Ta5Si in R-3m; r²SCAN; V/N: 17.7 Å^3/atom
Hf2NbSb in P4/mmm; PBEsol; V/N: 20.1 Å^3/atom
In4Sb3P in Cm; LDA; V/N: 31.4 Å^3/atom
Ti3Se2S4 in C2/m, pressurized to 2 GPa; HSE06+D3(BJ); V/N: 18.0 Å^3/atom
Ba2SrSc in F-43m; MACE-MPA-0 (machine-learned potential); V/N: 47.2 Å^3/atom
Ti2Ru5Ir in Amm2; HSE06; V/N: 13.8 Å^3/atom
Cs2YAgBr6 in Fm-3m; r²SCAN; V/N: 35.7 Å^3/atom
KNaZn2Bi2 in P4mm; AM05; V/N: 29.0 Å^3/atom
Nb2Tl in I4/mmm; rSCAN; V/N: 19.7 Å^3/atom
Ag3P in Pmmn; PBEsol; V/N: 16.3 Å^3/atom
BeCu2I4 in I-42m; PBEsol; V/N: 28.2 Å^3/atom
Ba2CoO3 in Immm; CHGNet 0.3.0 (machine-learned potential); V/N: 18.0 Å^3/atom
AgH3NI in P2_1/m; TM; V/N: 15.1 Å^3/atom
ZnTe in F-43m, +0.5% uniaxial strain along [111]; PET-OMat-S (machine-learned potential); V/N: 29.6 Å^3/atom [measured: unstrained ZnTe (F-43m): volume = 28.22 Å³/atom (diffraction)]
Cd5HgSe6 in P31m; PET-OMat-S (machine-learned potential); V/N: 30.1 Å^3/atom
B2NP in P-4m2, ε_[001] = +2%, uniaxial; GFN1-xTB (tight binding); V/N: 9.0 Å^3/atom
K2NaLuF6 in I4/m; SG4; V/N: 16.4 Å^3/atom
RhCu2 in P-3m1; vdW-DF-C09; V/N: 12.3 Å^3/atom
Mg2TaN3 in C2/m; r²SCAN; V/N: 10.4 Å^3/atom
CaAg in Cmcm; LDA; V/N: 24.6 Å^3/atom [measured: volume = 27.22 Å³/atom (diffraction)]
FeSi in Pm-3m, +2% biaxial strain in the (110) plane; PBEsol; V/N: 10.4 Å^3/atom
V2B3 in Cmcm, +2% biaxial strain in the (001) plane; HSE06; V/N: 8.4 Å^3/atom [measured: unstrained V2B3 (Cmcm): volume = 8.41 Å³/atom (diffraction)]
Ru2CuAl3 in P4/mmm; HSE06; V/N: 13.2 Å^3/atom
orthorhombic VIr; HSEsol; V/N: 13.2 Å^3/atom [measured: volume = 13.67 Å³/atom (diffraction)]
Cs3TaO2S2 in Imm2, pressurized to 1 GPa; PET-OMAD-S (machine-learned potential); V/N: 30.8 Å^3/atom
BaSbAsO6 in P312, pressurized to 16 GPa; TM; V/N: 13.0 Å^3/atom
BaAl2GaSi in I4mm; HSE06; V/N: 21.8 Å^3/atom
CdHg2Se3 in Cmc2_1; PBEsol; V/N: 28.6 Å^3/atom
Cu5Ga in Cmmm, +1% (001) biaxial strain; r2SCAN+D3(BJ)-ATM; V/N: 11.9 Å^3/atom
C in Fd-3m, +1.2% (110) biaxial strain; CAM-B3LYP; V/N: 5.7 Å^3/atom [measured: unstrained C (Fd-3m): volume = 5.67 Å³/atom (diffraction)]
MnAsS4 in C2/m; rVV10; V/N: 19.6 Å^3/atom
Ba2AuP in Fm-3m; PET-OMat-S (machine-learned potential); V/N: 31.5 Å^3/atom